DFT results

ZnRhF₆ (space group No. 148) by r²SCAN+SOC => largest spin moment on one atom 0.691 μB, largest orbital moment on one atom, in size 0.017 μB
stannite CuMn₂InSe₄ by r²SCAN+rVV10 => largest spin moment on one atom 4.330 μB
BeMn₃Se₄ (space group No. 160) by hybrid DFT (HSE06) (remark: not the ground state) => largest spin moment on one atom 4.597 μB
AuCrO₂ (space group No. 166), in the unit cell of AuNiO₂ by hybrid DFT (HSE06) => largest spin moment on one atom 2.614 μB
LaNiO₄ (space group No. 2), +1% strain applied along the [001] axis by hybrid DFT (HSE06) => largest spin moment on one atom 0.894 μB, energy relative to the unstrained cell 0.480 meV/atom, uniaxial stress, positive in tension 1.278 GPa
K₂FeGeTe₄ (space group No. 121), +1% strain applied along the [001] axis by r²SCAN+rVV10 => largest spin moment on one atom 3.509 μB, energy relative to the unstrained cell 0.584 meV/atom, uniaxial stress, positive in tension 0.596 GPa
NaFeO₆Br (space group No. 149), in the unit cell of NaFeO₆I by PBEsol+SOC => largest spin moment on one atom 1.748 μB, largest orbital moment on one atom, in size 0.001 μB
ZnCrF₆ (space group No. 148), -2.4% strain applied along the [0001] axis by PBEsol+U => largest spin moment on one atom 1.989 μB
Cu₂MnSiSe₄ (space group No. 121) by SCAN => largest spin moment on one atom 4.397 μB
La₂CoNiO₆ (space group No. 148) by hybrid DFT (HSE06) => largest spin moment on one atom 1.576 μB
BaSrLaRuO₆ (space group No. 146), +3% strain applied along the [112̄0] axis by DFT (r2SCAN) (remark: not the ground state) => largest spin moment on one atom 1.822 μB, energy relative to the unstrained cell 5.020 meV/atom, uniaxial stress, positive in tension 3.766 GPa
cubic MnZrF6 (space group Fm-3m), -1% biaxial strain in the (001) plane by optB88-vdW+SOC => largest spin moment on one atom 4.565 μB, largest orbital moment on one atom, in size 0.002 μB
InCrO₂ (space group No. 166), (112̄0)-plane biaxial strain: +1% by hybrid DFT (HSE06) => largest spin moment on one atom 2.642 μB, energy relative to the unstrained cell 2.996 meV/atom, mean in-plane stress, positive in tension 3.715 GPa
Cu2NiSiO4 (space group P2/m), -0.8% uniaxial strain along [001] by DFT (PBEsol) => largest spin moment on one atom 1.510 μB, energy relative to the unstrained cell 0.548 meV/atom, uniaxial stress, positive in tension -2.207 GPa
Sc₂MnNbO₇ (space group No. 8) by vdW-DF-cx => largest spin moment on one atom 3.417 μB
TiVO₃ (space group No. 161) by r²SCAN+rVV10 (remark: not the ground state) => largest spin moment on one atom 2.020 μB, energy of mixing from V2O3 and Ti2O3 in the R-3c structure -55.01 meV/atom
DySBr (space group No. 59) by r²SCAN+D3(BJ) => largest spin moment on one atom 4.825 μB
Gadox (gadolinium oxysulfide) by mTASK => largest spin moment on one atom 6.777 μB [lab value: ordered moment 6.78 μB (powder, for Gd, 1.8 K, magnetisation plateau above 12 T)]
LuOsH₆ (space group No. 166) by HISS (remark: doubtful: the result may have an error that comes from the set-up or the analysis) => largest spin moment on one atom 0.462 μB
OsHBr6 (space group C2/m), at 2 GPa by TPSSh => largest spin moment on one atom 1.782 μB
AuMnO₂ (space group No. 12), in the unit cell of AgMnO₂ by SCAN => largest spin moment on one atom 3.717 μB
CuF3 (space group C2/m) by r²SCAN+rVV10 => largest spin moment on one atom 1.205 μB
GdTeCl (space group No. 129) by WC => largest spin moment on one atom 6.929 μB
Cr2O3 (space group R-3c) by r²SCAN+SOC (remark: not the ground state) => largest spin moment on one atom 2.932 μB, largest orbital moment on one atom, in size 0.022 μB [lab value: ordered moment 2.8 μB (corundum, for Cr, neutron diffraction)]
W2MnS4Se2 (space group P3m1) by HSE12 (remark: not the ground state) => largest spin moment on one atom 3.746 μB
CaFe₂HfO₆ (space group No. 146) by PBEsol+SOC (remark: not the ground state) => largest spin moment on one atom 3.766 μB, largest orbital moment on one atom, in size 0.047 μB
AgCuF₆ (space group No. 149), applied [112̄0]–[11̄00] shear of +1.2% by WC (remark: doubtful: a missing or small moment may come from starting with too little spin, or none) => largest spin moment on one atom 0.000 μB
rhombohedral BiFeO3 (space group R3c), +1% biaxial strain in the (10-10) plane by DFT (PBEsol) => largest spin moment on one atom 3.530 μB, energy relative to the unstrained cell 0.931 meV/atom, mean in-plane stress, positive in tension 1.186 GPa [lab value: unstrained BiFeO3 (perovskite, R3c): ordered moment 3.7 μB (for Fe, neutron diffraction)]
YMoO₃ (space group No. 62), +1.2% strain applied along the [001] axis by DFT (r2SCAN) (remark: not the ground state) => largest spin moment on one atom 1.918 μB, energy relative to the unstrained cell 0.830 meV/atom, uniaxial stress, positive in tension 1.834 GPa
RbMoF₆ (space group No. 148) by TASK => largest spin moment on one atom 0.900 μB
Mn₃Pb (space group No. 225) by DFT (PBEsol) (remark: not the ground state) => largest spin moment on one atom 2.747 μB
La₂Mn₂O₃Te₂ (space group No. 139), (100)-plane biaxial strain: -1.6% by LDA+U => largest spin moment on one atom 4.442 μB